Compound, Space group, Case, observed, Functional, Remark, Result
Ga₂Al₄N₃P₃, "Cm, #8", "neutral missing Al atom (site 4 of 4), 48-atom supercell", -, r2SCAN+D4, -, calculated max. energy gap near E_F 0.951 eV; calculated occupied-unoccupied gap 0.000 eV
CdSnWO₆, "P4₂nm, #102", "neutral missing O atom (4-fold site), 36-atom supercell", -, LDA, -, calculated max. energy gap near E_F 1.427 eV; calculated occupied-unoccupied gap 1.427 eV
SrLaAgS2Te, Cmcm, -, -, r2SCAN0, -, calculated max. energy gap near E_F 2.872 eV; calculated occupied-unoccupied gap 2.872 eV
Cd5Se4Te, I-4, "neutral Se vacancy, 30-atom cell", "CdSe0.8Te0.2 (alloy, P63mc): band gap 1.56 eV (film, optical absorption)", DD-r2SCANH+SOC, -, calculated max. energy gap near E_F 2.128 eV; calculated occupied-unoccupied gap 2.128 eV
spinel Sc₂MnS₄, -, "neutral missing S atom, 28-atom supercell", -, HSE06, "not the ground state; doubtful: the moment doesn't fit the electron count, so bands are partly filled on this k-mesh", calculated max. energy gap near E_F 1.939 eV; calculated occupied-unoccupied gap 0.000 eV; net spin magnetic moment per cell 19 μ_B; maximum site-projected spin moment 4.470 μ_B
Li₂LaYTe₄, "P2/m, #10", -, -, HSE06, -, calculated max. energy gap near E_F 1.588 eV; calculated occupied-unoccupied gap 1.588 eV
MgCdZnO₃, "C2/m, #12", "neutral Cd-on-Zn antisite defect, 36-atom supercell", -, HSE06, -, calculated max. energy gap near E_F 2.119 eV; calculated occupied-unoccupied gap 2.119 eV
Al₂PSb, "R3m, #160", "Ge substitutional on Sb (site 2 of 2), 1 in every 8 substituted", -, TASK, "doubtful: the moment doesn't fit the electron count, so bands are partly filled on this k-mesh", calculated max. energy gap near E_F 0.900 eV; calculated occupied-unoccupied gap 0.000 eV
Hf₄ZrS₁₀, "P3̄m1, #164", "Sn substitutional on Hf (site 2 of 2), 1 in every 12 substituted", -, r2SCAN+rVV10, -, calculated max. energy gap near E_F 0.749 eV; calculated occupied-unoccupied gap 0.749 eV
Mg₂ZnO₃, "Ama2, #40", "Cl substitutional on O (site 1 of 3), 1 in every 12 substituted", -, HSE06, -, calculated max. energy gap near E_F 3.429 eV; calculated occupied-unoccupied gap 0.000 eV
WMoTe₄, -, "Ta substitutional on W in a sheet, 1 in every 6 substituted", -, PBEsol, -, calculated max. energy gap near E_F 1.125 eV; calculated occupied-unoccupied gap 0.000 eV
Ca4LaB3O10, Cm, "S substituting for O (site 2 of 6), 3.33% S", -, HSE06, -, calculated max. energy gap near E_F 5.751 eV; calculated occupied-unoccupied gap 5.751 eV
HfTiSi₂O₈, "C222, #21", -, -, DSH, -, calculated max. energy gap near E_F 5.683 eV; calculated occupied-unoccupied gap 5.683 eV
Mg5P8, C2/m, -, -, HSE06, -, calculated max. energy gap near E_F 1.173 eV; calculated occupied-unoccupied gap 1.173 eV
BaPb₂C₂O₆F₂, "R3̄m, #166", -, -, HSE06+D3(BJ), -, calculated max. energy gap near E_F 5.436 eV; calculated occupied-unoccupied gap 5.436 eV
Ga2BP3, P3m1, "neutral P vacancy (next to 3 B and 1 Ga), 24-atom cell", -, HSE06, -, calculated max. energy gap near E_F 0.942 eV; calculated occupied-unoccupied gap 0.942 eV; net spin magnetic moment per cell 1 μ_B; maximum site-projected spin moment 0.294 μ_B
red lead, "Pbam, #55", "Bi substitutional on Pb (site 1 of 2), 1 in every 12 substituted", "undoped Pb3O4 (red lead, P42/mbc): band gap 2.14 eV", HSE06, "doubtful: a hybrid seldom loses a moment, so this one has probably kept a false state from its start", calculated max. energy gap near E_F 0.780 eV; calculated occupied-unoccupied gap 0.000 eV; net spin magnetic moment per cell 0.000 μ_B; maximum site-projected spin moment 0.000 μ_B
Ti₂Si₃C₅, "Imm2, #44", "neutral missing C atom (next to 1 Si and 3 Ti), 50-atom supercell", -, PBE0, -, calculated max. energy gap near E_F 1.033 eV
α-cristobalite GeO2, P41212, "neutral Ge vacancy, 24-atom cell", "undoped GeO2 (rutile, P42/mnm): band gap 4.68 eV", HSE06, -, calculated max. energy gap near E_F 2.714 eV; calculated occupied-unoccupied gap 2.714 eV; net spin magnetic moment per cell 4 μ_B; maximum site-projected spin moment 0.855 μ_B
K2TlInO4, P2/m, "Cd substituting for Tl, 1 in 6", -, DD-r2SCANH, -, calculated max. energy gap near E_F 1.978 eV; calculated occupied-unoccupied gap 1.241 eV; net spin magnetic moment per cell 1 μ_B; maximum site-projected spin moment 0.294 μ_B
Rb₂Cu₂TiS₄, "P4₂/mcm, #132", "Hf substitutional on Ti, 1 in every 4 substituted", "undoped Rb2Cu2TiS4 (P42/mcm): optical gap 2.19 eV (at an unstated temperature, from optical measurements)", GW (G0W0@r2SCAN), -, calculated max. energy gap near E_F 2.971 eV; calculated occupied-unoccupied gap 2.971 eV
Al₂PAs, "P1, #1", "Si substitutional on As (site 4 of 4), 1 in every 8 substituted", -, mBJ, "doubtful: the moment doesn't fit the electron count, so bands are partly filled on this k-mesh", calculated max. energy gap near E_F 1.559 eV; calculated occupied-unoccupied gap 0.000 eV
Cd₅ZnS₅Te, "Cm, #8", -, -, HSE06, -, calculated max. energy gap near E_F 1.427 eV; calculated occupied-unoccupied gap 1.427 eV
BeCdZn₂S₄, "R3m, #160", "Sb substitutional on S (next to 1 Be and 3 Zn), 1 in every 16 substituted", -, HSE06, "doubtful: a missing or small moment may come from starting with too little spin, or none", calculated max. energy gap near E_F 1.525 eV; calculated occupied-unoccupied gap 0.000 eV; net spin magnetic moment per cell 0.000 μ_B; maximum site-projected spin moment 0.000 μ_B
InGa4Al3N8, P3m1, "neutral N vacancy (site 7 of 8), 48-atom cell", -, PBEsol, -, calculated max. energy gap near E_F 2.123 eV; calculated occupied-unoccupied gap 0.000 eV
Sr2HfPtO6, C2/m, "In substituting for Hf, 1 in 4", -, HSE06, -, calculated max. energy gap near E_F 2.875 eV; calculated occupied-unoccupied gap 0.000 eV
Rb₂SeCl₆, "Fm3̄m, #225", "S substitutional on Se, 1 in every 4 substituted", -, r²SCAN, -, calculated max. energy gap near E_F 2.500 eV; calculated occupied-unoccupied gap 2.500 eV
ScTl₂BiSe₄, "P2/m, #10", "neutral missing Tl atom (site 2 of 2), 32-atom supercell", -, HSE06, -, calculated max. energy gap near E_F 1.234 eV; calculated occupied-unoccupied gap 0.000 eV
Sn₄Ge₄SSe₇, "Pm, #6", -, -, LDA, -, calculated max. energy gap near E_F 0.372 eV; calculated occupied-unoccupied gap 0.372 eV
magnesium orthosilicate, "Fddd, #70", "Ga substitutional on Si, 1 in every 4 substituted", "undoped Mg2SiO4 (forsterite, Pnma): optical gap 7.5 eV (single crystal, onset of absorption, possibly excitonic, band gap may be higher, optical transmission)", HSE06, -, calculated max. energy gap near E_F 5.042 eV; calculated occupied-unoccupied gap 0.049 eV; net spin magnetic moment per cell 1 μ_B; maximum site-projected spin moment 0.165 μ_B
RbKAuP, "Ama2, #40", "As substitutional on P, 1 in every 8 substituted", -, HSE06, -, calculated max. energy gap near E_F 1.555 eV; calculated occupied-unoccupied gap 1.555 eV
GaAl₃As₃Sb, "Amm2, #38", -, -, HSE06, -, calculated max. energy gap near E_F 0.884 eV; calculated occupied-unoccupied gap 0.884 eV